First-principles data

Formula	Symmetry	System	observed	Functional	V/N [Å3/atom]
Mn3Ni2AgP3	Amm2, no. 38	-	-	MACE-MPA-0 (machine-learned potential)	12.9
AgCuPdSn	R3m, no. 160	at p = 12 GPa	-	PET-OMAD-S (machine-learned potential)	14.7
Hf2Ti2CN3	R3m, no. 160	-	-	DFT-LDA	10.4
tetragonal PbTiO3	-	-	volume = 12.62 Å³/atom (298 K, diffraction)	TPSS	12.5
In2GaAlS6	P-6m2, no. 187	at p = 1.5 GPa	-	PET-MAD-S 1.6 (machine-learned potential)	20.6
LuIn3	Pm-3m, no. 221	biaxially strained by -2.4% in the (001) plane	unstrained LuIn3 (Pm-3m): volume = 23.59 Å³/atom (diffraction)	GGA-PBEsol	22.3
FeSi	F-43m, no. 216	-	-	GGA-PBE	17.6
MnVP2	P-3m1	-	-	MACE-MPA-0 (machine-learned potential)	12.7
rock-salt MgSe	Fm-3m, no. 225	-	-	WC	20.3
HfGeSi2O8	I-4m2, no. 119	biaxially strained by +1.6% in the (001) plane	-	MACE-MPA-0+D3(BJ) (machine-learned potential)	10.3
ScFe6Ga6	Immm, no. 71	-	volume = 13.99 Å³/atom (diffraction)	GGA-PBE	13.9
Sc5AlN6	C2/m, no. 12	-	-	GGA-PBEsol	10.7
half-Heusler YPdBi	F-43m, no. 216	-	-	GGA-PBEsol	24.2
WReS2Te2	P-6m2, no. 187	-	-	r²SCAN+D3(BJ)	21.6
LuTaO4	P-4m2, no. 115	at p = 4.5 GPa	LuTaO4 (P2/c) at ambient pressure: volume = 11.92 Å³/atom (diffraction)	PET-OMat-S (machine-learned potential)	11.0
SnSi2O6	C222, no. 21	biaxially strained by -0.8% in the (001) plane	-	rigid-ion Morse (force field)	16.7
RbYS2	R-3m, no. 166	-	volume = 26.95 Å³/atom (302 K, diffraction)	DFT-LDA	25.5
Hf2ZrSiS8	Cm, no. 8	-	-	MACE-MPA-0 (machine-learned potential)	23.7
WMoO6	P4mm, no. 99	-	-	GGA-PBEsol	13.9
NiAs-type MgS	P63/mmc	-	MgS (Fm-3m): volume = 17.61 Å³/atom (diffraction)	DFT-LDA	17.2
Sr2ZrTiO6	I4/m, no. 87	at p = 3 GPa	-	CHGNet 0.3.0 (machine-learned potential)	13.0
AuSbS2	P3m1, no. 156	-	-	MS2	25.9
CoNiGeSi	P21, no. 4	+1.2% strain applied along the [010] axis	-	GGA-PBE	12.0
ScLaBiFeO6	R3	+1.6% biaxial strain in the (0001) plane	-	SevenNet-l3i5+D3(BJ) (machine-learned potential)	13.1
Sr3ZrSn2O9	P-3m1, no. 164	-	-	rigid-ion Morse (force field)	13.8
monoclinic GeP	-	-	volume = 20.75 Å³/atom (90 K, diffraction)	rVV10	22.0
TaNbP2	Imm2, no. 44	biaxially strained by -1.6% in the (001) plane	-	SevenNet-l3i5 (machine-learned potential)	15.8
Ba3ZrTi2O9	P-3m1, no. 164	-	-	GGA-PBEsol	13.2
MgCd2Zn5Te8	P3m1, no. 156	-	-	PET-MAD-S 1.6 (machine-learned potential)	30.7
InGaPAs	P3m1, no. 156	biaxially strained by +2.4% in the (0001) plane	-	GGA-PBEsol	24.9
Bi3SbS3Te3	R3m	+1% uniaxial strain along [1-100]	-	DFT-LDA	28.3
BaAl2ZrO6	R32	at 6 GPa	-	GGA-PBEsol	10.4